Calculated properties

Ga₂PbO₄ (Cc), under biaxial strain of -0.75% in the (001) plane by DFT (PBE) → lattice constant a 5.302 Å, lattice constant b 9.458 Å, lattice constant c 8.767 Å, density 6.203 g/cm³, mean distance to the nearest neighbour 1.923 Å, shortest distance from Pb to its first shell of neighbours 2.309 Å
tetragonal MoSi₂ by DFT (PBE) → lattice constant a 3.217 Å, lattice constant c 7.874 Å, density 6.199 g/cm³, mean distance to the nearest neighbour 2.605 Å, shortest distance from Mo to its first shell of neighbours 2.620 Å, longest distance from Mo to its first shell of neighbours 2.638 Å; vs measured: a = 3.2, c = 7.8 Å (tetragonal), density = 6.24 g/cm³ (tetragonal, theoretical density)
SnMg₄SiO₈ (P2/m), 6 GPa by DFT (PBE) → lattice constant a 5.075 Å, lattice constant b 2.943 Å, lattice constant c 9.243 Å, density 4.481 g/cm³, mean distance to the nearest neighbour 1.939 Å, shortest distance from Mg to its first shell of neighbours 1.964 Å
hexagonal InNi₂, 16 GPa by DFT (PBE) → lattice constant a 4.194 Å, lattice constant c 5.074 Å, density 9.977 g/cm³, mean distance to the nearest neighbour 2.460 Å, shortest distance from In to its first shell of neighbours 2.421 Å, longest distance from In to its first shell of neighbours 2.734 Å; vs measured: InNi2 (B82, P63/mmc) at ambient pressure: a = 4.18, c = 5.13 Å
Pt₂Mn₅Re (Amm2) by DFT (PBEsol) → lattice constant a 4.074 Å, lattice constant b 5.272 Å, lattice constant c 8.998 Å, density 14.63 g/cm³, mean distance to the nearest neighbour 2.429 Å, shortest distance from Pt to its first shell of neighbours 2.531 Å
Fe₆NbGe₆ (P6/mmm) by DFT (PBE) → lattice constant a 5.031 Å, lattice constant c 8.096 Å, density 8.082 g/cm³, mean distance to the nearest neighbour 2.526 Å; vs measured: a = 5.013, c = 8.019 Å (300 K, powder neutron diffraction)
VTa₂MoO₈ (Cm), under biaxial strain of +1% in the (001) plane by DFT (PBE) → lattice constant a 12.39 Å, lattice constant b 4.051 Å, lattice constant c 6.653 Å, density 6.610 g/cm³, mean distance to the nearest neighbour 1.929 Å, shortest distance from Mo to its first shell of neighbours 1.792 Å
Si₂GeSn (P3m1), under biaxial strain of +1.5% in the (0001) plane by DFT (PBE) → lattice constant a 4.175 Å, lattice constant c 6.767 Å, density 4.024 g/cm³, mean distance to the nearest neighbour 2.500 Å, shortest distance from Ge to its first shell of neighbours 2.446 Å, longest distance from Ge to its first shell of neighbours 2.524 Å